Calculated properties

## MnP4 (manganese tetraphosphide) (Cc), Sn_P center (site 8 of 8), 1 in 32
GGA-PBEsol results
substitution energy: 2.36 eV

## LaLi2NaP2 (P-3m1)
optB88-vdW results
calculated widest gap near the Fermi level: 0.847 eV
calculated gap between filled and empty levels: 0.847 eV

## Ga6NP5 (C222), O_i⁰ center, 24-atom cell, from the pure elements
revTPSS results
remark: doubtful: it includes the strain energy of another functional's geometry
formation energy: -1.24 eV

## GaFe8 (I4/mmm)
GGA-PBEsol results
elastic constant C13: 148.5 GPa
elastic constant C33: 287.9 GPa
elastic constant C44: 142.2 GPa
largest spin moment on one atom: 2.176 μB
Poisson's ratio (Hill average): 0.279
longitudinal speed of sound in a polycrystal: 6.065 km/s

## Li3ClI2 (Imm2), Se_I center, 1 in 10
r²SCAN results
net spin moment of the cell: 1 μB
largest spin moment on one atom: 0.539 μB

## CoMn2O6 (C2/m), 2D form, 2 layers
HSEsol results
remark: not the ground state
ionization energy: 9.47 eV

## (110) Zn5Zr4Hf surface (P4/mmm), 7.0 Å film
GGA-PBEsol results
surface energy: 1.88 J/m²

## Sn4Ge4Se5Te3 (Pm)
r²SCAN-L results
calculated smallest direct gap: 0.764 eV

## TiInTlF6 (Cm), V_F⁰ center (site 1 of 4), 36-atom cell
GGA-PBEsol results
net spin moment of the cell: 1 μB
largest spin moment on one atom: 0.276 μB

## Al6GaYN8 (P-42m), V_Al⁰ center (site 1 of 3), 32-atom cell, from the pure elements
mBEEF results
remark: doubtful: it includes the strain energy of another functional's geometry
formation energy: 7.55 eV

## AlNaSe2 (C2/m)
r²SCAN results
volume: 31.0 Å³ per atom
experiment: AlNaSe2 (C2/c): volume 24.88 Å³/atom (diffraction)

## (110) SnCdPb2Te4 surface (P4mm), 9.5 Å film
HSE results
remark: doubtful: it includes the strain energy of another functional's geometry
surface energy: 0.18 J/m²

## RhMoZrHf (P4mm), V_Hf⁰ center, 32-atom cell, from the pure elements
BEEF-vdW results
remark: doubtful: it includes the strain energy of another functional's geometry
formation energy: 4.19 eV

## LaAlSi2 (P-3m1), (11-20) surface, 4.2 Å film
HSE results
density of states within about 0.2 eV of the Fermi level: 0.318 states/eV per atom

## α-Y2NCl3, O_Cl center (3-fold site), 1 in 12
r²SCAN results
substitution energy: 0.96 eV

## Y3N2 (R-3m), neutral N interstitial, 35-atom cell
r²SCAN results
density of states within about 0.4 eV of the Fermi level: 0.493 states/eV per atom